Computed values

Mg3ZnO4 (C2/m, #12), at a pressure of 4.5 GPa by r2SCAN → distance from Mg to its farthest first-shell neighbor 2.090 angstrom, relative change in volume ΔV/V0 -2.398 %
niobium germanium carbide MAX phase by HSE03 → average DOS within approximately ±0.2 eV of the Fermi level 0.302 states/eV per atom
CoNiFe (Imm2) by EAM (force field) → bulk modulus B 156 GPa; vs experimental value: CoNiFe (alloy, Fm-3m): bulk modulus 177 GPa (from single-crystal sound velocities)
Mn2Fe3 (Fmmm, #69) by mBEEF → average DOS within approximately ±0.2 eV of the Fermi level 0.811 states/eV per atom, degree of spin polarisation around EF 36.58 %, maximum local spin moment 2.457 Bohr magnetons
ZnSc2SeTe3 (P1, #1) by r2SCAN → static εr 10.1
rock-salt YN (Fm-3m), +3.6% shear strain between [001] and [110] by MACE-MPA-0 (machine-learned potential) → lowest optical-branch frequency at the BZ center (negative for an imaginary mode) 193.4 1/cm
Cu (copper), [001]–[110] shear strain: +1.8% by HSE06 → computed band gap 0.00 eV; vs experimental value: unstrained Cu (Fm-3m): band gap 0 eV (a metal, no gap)
LaCuAs (P63/mmc) by PET-MAD-S 1.6 (machine-learned potential) → lowest optical-branch frequency at the BZ center (negative for an imaginary mode) 78.36 1/cm
Hf3ZrN (Pm-3m) by HSE06 → average DOS within approximately ±0.2 eV of the Fermi level 0.667 states/eV per atom
LaEuPd6Au4 (Immm) by HISS → magnetic moment per atom 0.58 μ_B/atom
Ni6Au3Zn2Cu (C2/m, #12) by HISS (remark: doubtful: the cell isn't fully relaxed) → average DOS within approximately ±0.4 eV of the Fermi level 0.235 states/eV per atom, degree of spin polarisation around EF -10.71 %, maximum local spin moment 1.012 Bohr magnetons, ΔE_mix vs. P4/mmm Ni2AuZn and P4/mmm Ni2AuCu 9.673 meV/atom
FrYSe2 (R-3m, #166), uniaxial strain ε = +0.8% along [11-20] by mBEEF → average volume per atom 34.2 Å³ per atom